First-principles data

ordered Sn0.3Si0.7 (No. 160), +2% [11-20] uniaxial strain | PET-OMAD-S (machine-learned potential) | volume: 24.2 Å³/atom
Ga6AlP3As4 (No. 160) | GFN1-xTB (tight binding) | lowest optical phonon at the zone centre (negative if imaginary): 31.13 cm⁻¹
AgAuCl2 (No. 166) | PBEsol | lowest optical phonon at the zone centre (negative if imaginary): -113.9 cm⁻¹
Sc2InN3 (No. 164), at a pressure of 4.5 GPa | PBE | lattice constant a: 3.231 Å | lattice constant c: 7.807 Å | density: 5.807 g/cm³ | mean distance to the nearest neighbour: 2.256 Å | shortest distance from N to its first shell of neighbours: 2.238 Å | longest distance from N to its first shell of neighbours: 2.318 Å
WMoGeSi3 (Cm) | PBE | density of states within about 0.2 eV of the Fermi level: 0.113 states/eV per atom
PbCdS2O6 (No. 6), +3% [001] uniaxial strain | HSE06@PBE | computed band gap: 4.01 eV
AlGe2TaO6 (P4/mmm), at 20 GPa | PBEsol | lattice constant a: 3.761 Å | lattice constant c: 7.424 Å | density: 7.101 g/cm³ | mean distance to the nearest neighbour: 1.956 Å | shortest distance from O to its first shell of neighbours: 1.777 Å | longest distance from O to its first shell of neighbours: 1.935 Å
GeBiSbTe4, isolated sheet, uniaxially strained in-plane by +1%, normal to a shortest lattice vector | PBE | hole mass (harmonic mean over directions): 0.609 m_e | energy relative to the unstrained cell: 0.508 meV/atom | uniaxial stress, positive in tension: 0.796 N/m
Ga6N5P (No. 8), under biaxial strain of +4.5% in the (001) plane | GFN1-xTB (tight binding) | energy relative to the unstrained cell: 26.17 meV/atom | mean in-plane stress, positive in tension: 6.065 GPa
MgCr7O12 (No. 204) | PBE+U | volume: 10.3 Å³/atom
ordered Hf0.5Zr0.5N (No. 123) | PBE | volume: 11.9 Å³/atom
ordered Ge0.75Si0.25 (No. 166), (0001) in-plane biaxial strain of +1.5%, no out-of-plane cell relaxation | PBE | mean distance to the nearest neighbour: 2.461 Å | shortest distance from Si to its first shell of neighbours: 2.372 Å | longest distance from Si to its first shell of neighbours: 2.478 Å
MgAuGa (No. 189) | PBEsol | density: 9.383 g/cm³ | mean distance to the nearest neighbour: 2.726 Å | lattice constant a: 7.648 Å | lattice constant c: 3.050 Å | mean distance from the Au site to its 15 nearest neighbours: 3.106 Å [expt.: a = 7.368, c = 3.374 Å (296 K, X-ray diffraction)]
BaHgPb (No. 12), under biaxial strain of +1.5% in the (001) plane | PBE | computed band gap: 0.00 eV
Hf3Zr2CN4 (Immm) | MACE-MPA-0 (machine-learned potential) | lowest optical phonon at the zone centre (negative if imaginary): 102.7 cm⁻¹
SnSi2O6 (No. 21) | PBE (remark: doubtful) | hole mass (harmonic mean over directions): 1.900 m_e
CdHgSeTe (No. 156), -1.5% uniaxial deformation along [0001], cell otherwise fixed | PBEsol | mean distance to the nearest neighbour: 2.686 Å | shortest distance from Hg to its first shell of neighbours: 2.650 Å | longest distance from Hg to its first shell of neighbours: 2.769 Å
CoAg (No. 187) | PW91 (remark: doubtful) | magnetic moment: 0.85 μB/atom
SnGe3SSe2Te (No. 25) | PET-OMat-S (machine-learned potential) | lowest optical phonon at the zone centre (negative if imaginary): -130.7 cm⁻¹
CaZn5 (No. 191) | RPBE | volume: 18.0 Å³/atom
OsAl2 (No. 139), (001) in-plane biaxial strain of +1.6%, no out-of-plane cell relaxation | PBEsol | energy relative to the unstrained cell: 10.10 meV/atom | mean in-plane stress, positive in tension: 7.066 GPa
ordered Hf0.75Zr0.25O2 (No. 25), under biaxial strain of +2.25% in the (100) plane | PET-OMAD-S+D3(BJ) (machine-learned potential) | volume: 11.0 Å³/atom
BeZn3Te4 (No. 156), +5.4% [1-100]/[0001] shear strain | PET-OMat-S (machine-learned potential) | lowest optical phonon at the zone centre (negative if imaginary): 34.58 cm⁻¹
CdNi2Br6, sheet, -1% uniaxial strain in its plane, at right angles to a shortest lattice vector | PBEsol | magnetic moment: 0.44 μB/atom